When monoclinic AgSe$_{2}$O$_{5}$ (space group No. 15) is calculated with r²SCAN+D3(BJ), the lattice parameter a is 12.32 angstrom, the lattice parameter b is 5.589 angstrom, the unit cell dimension c is 7.428 angstrom, the volumetric mass density is 4.791 g/cc, the average nearest-neighbor distance ⟨d$_{NN}$⟩ is 1.754 angstrom and the β angle of the conventional unit cell is 110.4 degrees.

When monoclinic IrGeTe$_{4}$ (space group No. 10) is calculated with rVV10, the bulk modulus B is 54 GPa.

We ran PET-OMat-S (machine-learned potential) on orthorhombic CuCrO$_{4}$ (cupric chromate) (space group No. 63) and found that its atomic volume is 12 Å3/atom.

When rhombohedral Zr$_{3}$PtS$_{6}$Se$_{2}$ (space group No. 166) is calculated with DFT (r2SCAN), the electron effective mass m* is 0.46 m_e.

Measurements on unstrained GeS2 (amorphous) find an optical gap of 3.07 eV (298 K, Tauc gap). We ran r²SCANh on monoclinic GeS$_{2}$ (germanium disulphide) (space group No. 14) (on the lattice of SiS2) and found that its calculated bandgap energy is 3.3 eV.

We ran DFT (r2SCAN) on rhombohedral yttrium molybdenum sulfide (Y$_{3}$MoS$_{6}$) (space group No. 148) (remark: not the ground state; doubtful: a missing or small moment may come from starting with too little spin, or none) and found that its magnetization M is 0.0 μB per atom.

When B19 TiAu (space group Pmma) (-1.5% uniaxial strain along [010]) is calculated with EAM (force field), the strain energy per atom is 1.005 meV atom⁻¹ and the uniaxial normal stress (compression negative) is -1.320 GPa.

We ran DFT-PBEsol on hexagonal zirconium tantalum silicide (ZrTaSi) (space group No. 189) and found that its DOS within ~0.2 eV of E$_{F}$ is 0.933 states/eV per atom.

We ran DFT (r2SCAN) on rhombohedral Sn$_{4}$Pb$_{4}$SeTe$_{7}$ (space group No. 160) (at 3 GPa) and found that its atomic volume is 31 Å3/atom.

When orthorhombic SnHgNa$_{2}$S$_{2}$Te$_{2}$ (space group No. 42) is calculated with DFT-PBEsol, the formation energy per atom is -0.5 eV atom⁻¹.

When monoclinic Pb$_{5}$H$_{10}$N$_{2}$Te$_{2}$ (space group No. 15) (at 6 GPa) is calculated with r²SCAN+rVV10 (remark: doubtful), the electron effective mass m* is 0.46 m_e.

When tetragonal Ca$_{2}$Sr$_{2}$Sb$_{2}$S (space group No. 139) is calculated with DFT-PBEsol, the atomic volume is 32 Å3/atom.

We ran HLE16 on orthorhombic copper cobalt iodide (Cu$_{2}$CoI$_{4}$) (space group No. 42) (remark: doubtful) and found that its electron effective mass m* is 4.37 m_e.

We ran DFT (r2SCAN) on orthorhombic Li$_{2}$GeTe$_{3}$ (space group No. 44) and found that its formation energy per atom is -0.6 eV atom⁻¹.

When triclinic lutetium scandium gold oxide (Lu$_{2}$ScAuO$_{6}$) (space group No. 2) (on the lattice of Lu2ScCuO6) is calculated with DFT (r2SCAN), the calculated minimum direct energy gap is 2.568 eV.

When rhombohedral Be$_{4}$Hg$_{3}$S$_{3}$Te$_{4}$ (space group No. 160) is calculated with PET-OMat-S (machine-learned potential), the atomic volume is 24 Å3/atom.

When V3PO7 (space group R3m) (spins parallel) is calculated with DFT (r2SCAN), the largest on-site spin moment is 1.517 Bohr magnetons.

When orthorhombic Cs₃KO₆Rb₂ (space group Imm2, orthorhombic) is calculated with DFT-PBEsol, the atomic volume is 23 Å3/atom.

We ran OFR2 on cubic ZrB$_{12}$ (zirconium dodecaboride) (space group No. 225) (+1.2% biaxial strain in the (111) plane) and found that its DOS within ~0.4 eV of E$_{F}$ is 0.103 states/eV per atom, its strain energy per atom is 4.017 meV atom⁻¹ and its direction-averaged in-plane stress σ$_{ip}$ (positive for tension) is 7.083 GPa.

When ε1-tricopper germanide (space group No. 59) (+1% uniaxial strain along [100]) is calculated with DFT-PBEsol, the atomic volume is 12 Å3/atom.

When orthorhombic CuLaBaS$_{2}$Se (space group No. 63) is calculated with DFT-PBEsol, the calculated bandgap energy is 1.2 eV.

When SiC (R3m) is measured, the volume is 10.33 Å³/atom (diffraction). When SiC (space group P-4m2) is calculated with MS2, the atomic volume is 11 Å3/atom.

When tetragonal NdTeF (space group No. 129) is calculated with SevenNet-l3i5 (machine-learned potential), the formation energy per atom is -2.6 eV atom⁻¹.

When monoclinic Nb$_{2}$TaSi$_{3}$Ge$_{3}$ (space group No. 5) is calculated with hybrid DFT (HSE06), the DOS within ~0.2 eV of E$_{F}$ is 0.312 states/eV per atom.

When monoclinic La$_{5}$Pb$_{4}$ intermetallic (space group No. 12) is calculated with r²SCAN+SOC, the calculated bandgap energy is 0.0 eV.

When Mg5ZnS2Te4 (space group Cm) is calculated with DFT (r2SCAN), the average nearest-neighbor distance at the 4-coordinate Mg site is 2.678 angstrom.

We ran DFT-PBEsol on RbAgC2 (space group P42/mmc) and found that its atomic volume is 27 Å3/atom.

We ran hybrid DFT (HSE06) on orthorhombic VAu$_{2}$ intermetallic (space group No. 71) (remark: not the ground state; doubtful: it relaxed to a cell whose proportions differ from the given one's by over 8%) and found that its calculated bandgap energy is 0.0 eV.

We ran DFT (r2SCAN) on cubic manganese rhodium telluride (MnRhTe) (space group No. 216) and found that its θ$_{D}$^el is 236.8 K.

We ran PET-MAD-S 1.6 (machine-learned potential) on tetragonal RhIrBa$_{2}$As$_{2}$F$_{2}$ (space group No. 115) and found that its polycrystalline shear modulus in the Voigt-Reuss-Hill approximation is 31.89 GPa, its isotropic Young's modulus in the Voigt–Reuss–Hill (VRH) scheme is 82.74 GPa, its elastic modulus C$_{11}$ is 123.9 GPa, its elastic modulus C$_{12}$ is 40.53 GPa, its elastic modulus C$_{13}$ is 51.48 GPa and its elastic modulus C$_{33}$ is 83.60 GPa.

We ran DFT (r2SCAN) on cubic molybdenum gold oxide (Mo$_{4}$Au$_{3}$O$_{12}$) (space group No. 204) (on the lattice of Mo4Cu3O12) and found that its average nearest-neighbor distance ⟨d$_{NN}$⟩ is 1.958 angstrom and its average nearest-neighbor distance at the 4-coordinate Au site is 2.155 angstrom.

When trigonal Zr$_{2}$NbSiC$_{4}$ (space group No. 156) is calculated with DFT-PBEsol, the DOS within ~0.2 eV of E$_{F}$ is 0.380 states/eV per atom.